Q: What does DFT-PBEsol give for yttrium-site zirconium in cubic Laves phase YCo₂ in Fd3̄m, no. 227 (1 in every 8 substituted)?
A: The density of states within about 0.4 eV of the Fermi level is 1.265 states/eV per atom, the spin polarisation near the Fermi level is -39.39 %, the net spin moment of the cell is 10.78 μB and the largest spin moment on one atom is 0.846 μB.

Q: What does DFT-r2SCAN give for a neutral H interstitial in BaSrFeO4 in Cmcm (28-atom cell)?
A: The largest spin moment on one atom is 3.710 μB.

Task: estimate the vdW-DF2 result for an atomically thin sheet of Zr₂TaSe₆ in R3̄, no. 148 (1 layer thick) (remark: doubtful: the average over energy may be far from the value at the Fermi level itself, and can even change the other way).
Answer: density of states within about 0.2 eV of the Fermi level 0.569 states/eV per atom

Task: estimate the DFT (LDA) result for the (001) surface of pyrite-type PbO2 in Pa-3 (10.8 Å film).
Answer: electron affinity 7.8 eV

Task: estimate the mBEEF result for the (100) surface plane of V₂Sn in I4/mmm, no. 139 (t_film = 8.1 Å) (remark: doubtful: it includes the strain energy of another functional's geometry).
Answer: surface energy 2.1 J/m2

Q: What does DFT-r2SCAN give for selenium-site antimony (next to 3 Cu and 1 Ge) in orthorhombic Cu₂GeSe₃ (1 in every 15 substituted)?
A: The lattice constant a is 3.985 Å, the lattice constant b is 11.82 Å, the lattice constant c is 5.576 Å, the mean distance from the doped site to its 4 nearest neighbours is 2.519 Å and the change in volume per atom is 1.479 %.

Task: estimate the DFT (LDA) result for gallium-site iron (site 2 of 2) in InGaBAs₃ in P1, no. 1 (1 in every 4 substituted).
Answer: net spin moment of the cell 3.042 μB and largest spin moment on one atom 2.420 μB

Task: estimate the DFT-HSE06 result for AlSiO3 in P-31m.
Answer: elastic constant C44 64.80 GPa, Poisson's ratio (Hill average) 0.257, longitudinal speed of sound in a polycrystal 9.648 km/s, transverse speed of sound in a polycrystal 5.519 km/s and elastic Debye temperature 827.7 K

Task: estimate the DFT-HSE06 result for titanium-site calcium in karrooite (MgTi₂O₅) (1 in every 12 substituted).
Answer: calculated gap between filled and empty levels 0.140 eV, net spin moment of the cell 0.000 μB and largest spin moment on one atom 0.435 μB

Q: What does DFT-r2SCAN give for WAlO₄ in C2/m, no. 12?
A: The lattice constant a is 9.110 Å, the lattice constant b is 5.723 Å and the lattice constant c is 4.559 Å.
When it is measured, a = 9.069, b = 5.705, c = 4.541 Å (X-ray diffraction, on the paper's own axes).

Task: estimate the EAM (force field) result for the (100) surface plane of CuAl2-type Ta₂Ni (t_film = 6.2 Å).
Answer: surface energy 2.5 J/m2

Q: What does DFT-r2SCAN give for a neutral indium antisite on the lanthanum site in La₂Pt₃Zn₄In in P4̄m2, no. 115 (30-atom supercell)?
A: The density of states within about 0.4 eV of the Fermi level is 0.478 states/eV per atom.